NbSiAs (100) [P4/nmm] (7.0 Å thin film) was studied in DFT (r2SCAN) (remark: doubtful: it includes the strain energy of another functional's geometry), where its surface energy equals 1.98 J/m². Within Stillinger-Weber (force field), CdHgZnTe₃ (cadmium mercury zinc telluride) [Imm2] (remark: without LO-TO splitting) is found to have a highest zone-center phonon frequency of 258 cm⁻¹. In experiments on NiFe (alloy, Fm-3m), the saturation moment per atom is 1.64 μB (magnetic induction). Within DFT (r2SCAN), L10 NiFe [P4/mmm] is found to have a net magnetic moment of 1.77 μB per atom. Ti₂S₂Se [P-3m1] was studied in DFT (PBEsol), where its calculated band gap equals 0.00 eV. A two-dimensional crystal of InBr (indium bromide) [Cmcm] (2L) was studied in vdW-DF2, where its electron affinity equals 3.06 eV. Within PET-OMat-S (machine-learned potential), Sc₆InSnC₂ (scandium indium tin carbide) [Fm-3m] is found to have a shear modulus (Hill average) of 80.48 GPa, a Young's modulus (Hill average) of 189.5 GPa, a highest zone-centre vibration of the computed cell of 519.8 cm⁻¹, an energy of mixing from Sc3SnC and Sc3InC in the Pm-3m structure of -10.00 meV/atom, a Poisson's ratio (Hill average) of 0.178 and a longitudinal speed of sound in a polycrystal of 6.636 km/s. GeSi₂N₄ [Imma] was studied in DFT (PBEsol), where its lattice constant a equals 5.583 Å, its lattice constant b equals 5.603 Å, its lattice constant c equals 7.913 Å, its density equals 4.960 g/cm³, its mean distance to the nearest neighbour equals 1.826 Å and its mean distance from Ge to its 6 nearest neighbours equals 1.964 Å. Within PET-MAD-S 1.6+D3(BJ) (machine-learned potential), InGaSe₂ (indium gallium selenide) [P6₃mc] is found to have a lowest optical phonon at the zone centre (negative if imaginary) of 18.13 cm⁻¹. A neutral Cu vacancy in NiCuAl2 [P4/mmm] (32-atom cell) was studied in DFT (PBE), where its density of states within about 0.4 eV of the Fermi level equals 0.267 states/eV per atom. Within DFT (r2SCAN), an O-on-N substitution (O_N) in Ta₂CN [Pmma] (site fraction 1/8) is found to have a density of states within about 0.4 eV of the Fermi level of 0.396 states/eV per atom. InGaAsSb (11-20) [R3m] (4.4 Å thin film) was studied in PBEsol+D3(BJ), where its ionization potential equals 5.05 eV. Within GLLB-SC, a sheet of WMoTe4 [Cm] (1 layer) is found to have a calculated band gap of 1.65 eV.